Computed values

HfFeCu$_4$ in F-43m, No. 216
functional: r²SCAN
volume: 13.2 A^3/atom

zinc-blende indium nitride, at 10 GPa
functional: TM
volume: 14.7 A^3/atom
measured: InN (P63mc) at ambient pressure: volume = 15.39 Å³/atom (diffraction)

Sr$_6$Ca$_6$SnSi$_5$ in P-6, No. 174, +1.5% equibiaxial strain in (0001)
functional: PET-MAD-S 1.6+D3(BJ) (machine-learned potential)
volume: 31.0 A^3/atom

FeCoNi$_2$B$_4$ in Pm, No. 6
functional: PBEsol
volume: 7.7 A^3/atom

ordered In$_{0.6}$Al$_{0.4}$P in R-3m, No. 166
functional: GFN1-xTB (tight binding)
remark: doubtful: the cell isn't fully relaxed
volume: 18.8 A^3/atom

KClF$_6$ in R-3m, No. 166, -0.8% equibiaxial strain in (11-20)
functional: BLYP+D3
volume: 14.6 A^3/atom

Nb3MnSi2Sn2 in P-6m2
functional: PET-OMat-S (machine-learned potential)
volume: 18.5 A^3/atom

CoPtAs in F-43m
functional: PBEsol
volume: 14.7 A^3/atom

N (nitrogen) in C222$_1$, No. 20, at 0.5 GPa
functional: HSE06+D3
volume: 19.4 A^3/atom

Ba$_2$TaNbO$_7$ in Amm2, No. 38
functional: PBEsol
volume: 14.6 A^3/atom

TlCrF$_6$ in R-3, No. 148, +1.5% equibiaxial strain in (0001)
functional: PBEsol
volume: 13.7 A^3/atom

PbNb$_6$S$_{16}$ in Amm2, No. 38, at 1 GPa
functional: r²SCAN
volume: 22.6 A^3/atom